First-principles data

rock salt TaC by DFT (LDA) → volume 10.8 Å³/atom; vs observed: volume = 11.04 Å³/atom (diffraction)
RbLuAsI (R3m, #160), pressure: 1 GPa by SCAN → volume 32.7 Å³/atom
TiSi2NbC4 (P3m1, #156) by PET-OMAD-S (machine-learned potential) → volume 11.9 Å³/atom
MgCdC12 (P6/mmm, #191) by PET-MAD-S 1.6 (machine-learned potential) → volume 11.8 Å³/atom
Cs2FeGaS4 (C2), -3% biaxial strain in the (001) plane by DFT (LDA) → volume 26.1 Å³/atom
Au2HgInSn (P-6m2, #187) by DFT-PBE → volume 24.6 Å³/atom
SrPbHf2O6 (Pmm2) by DFT-PBE → volume 14.3 Å³/atom
Co3N4 (Fd-3m, #227) by DFT-PBE → volume 8.8 Å³/atom
Cd2SnGeO6 (R3, #146), pressure: 12 GPa by DFT-PBE → volume 11.0 Å³/atom
WGePbO6 (P2), at 2 GPa by DFT-PBEsol → volume 17.3 Å³/atom
SrPbPI (R3m, #160) by rev-vdW-DF2 → volume 33.1 Å³/atom
InGaN2 (P3m1, #156), uniaxially strained by +1.2% along [1-100] by PET-MAD-S 1.6 (machine-learned potential) → volume 13.5 Å³/atom
BaPtSi (P213, #198) by DFT-PBEsol → volume 24.3 Å³/atom
Zr2Ti3N5 (I4/mmm, #139), under biaxial strain of +0.75% in the (001) plane by RPBE → volume 11.1 Å³/atom
ScNi2 (Fd-3m, #227) by DFT-PBEsol → volume 13.2 Å³/atom; vs observed: volume = 13.84 Å³/atom (diffraction)
Ga2AlP3 (P3m1), -1.2% uniaxial strain along [1-100] by DFT-PBE → volume 21.0 Å³/atom
SnH4 (Cmcm, #63) by DFT-PBEsol → volume 10.2 Å³/atom
CrSi (Pm-3m, #221) by AM05 → volume 11.4 Å³/atom; vs observed: CrSi (P213): volume = 12.33 Å³/atom (diffraction)
D019 YAl3 (P63/mmc), -3.6% biaxial strain in the (0001) plane by DFT (LDA) → volume 17.9 Å³/atom
SnGe (P63/mmc, #194) by GFN1-xTB (tight binding) (remark: doubtful: it relaxed to a cell whose proportions differ from the given one's by over 8%) → volume 21.5 Å³/atom
ZrTi3Si4 (Pmmm, #47), uniaxially strained by +1% along [100] by SevenNet-l3i5 (machine-learned potential) → volume 15.7 Å³/atom
InI (P63/mmc) by SCAN → volume 53.0 Å³/atom; vs observed: InI (Cmcm): volume = 37.20 Å³/atom (diffraction)
InGaSTe (Fmmm, #69), pressure: 1 GPa by DFT-PBEsol (remark: doubtful: the k-mesh, or the interpolation on it, may be too coarse) → volume 24.2 Å³/atom
Na6CS (P-6m2, #187) by DFT-PBEsol → volume 21.2 Å³/atom
Pr2CuS4 (I4/mmm, #139) by DFT-PBEsol → volume 20.1 Å³/atom
Sn5Ge7 (C2, #5), under biaxial strain of -1.5% in the (010) plane by DFT-r2SCAN → volume 24.5 Å³/atom
akimotoite (MgSiO3) (R-3) by DFT-PBEsol → volume 8.8 Å³/atom; vs observed: volume = 8.75 Å³/atom (diffraction)
ZrCoP (F-43m, #216) by DFT (LDA) → volume 14.6 Å³/atom
Cs2SnCdI6 (P4/m, #83), under biaxial strain of +0.75% in the (100) plane by SevenNet-0 (machine-learned potential) → volume 46.8 Å³/atom
Zn3CdS2SeTe (Cm), +1.5% biaxial strain in the (001) plane by DFT-r2SCAN → volume 24.3 Å³/atom
B6As (R-3m, #166) by PET-OMAD-S (machine-learned potential) → volume 9.2 Å³/atom
ε-InSe (P-6m2, #187) by PBE+D3(BJ) → volume 29.0 Å³/atom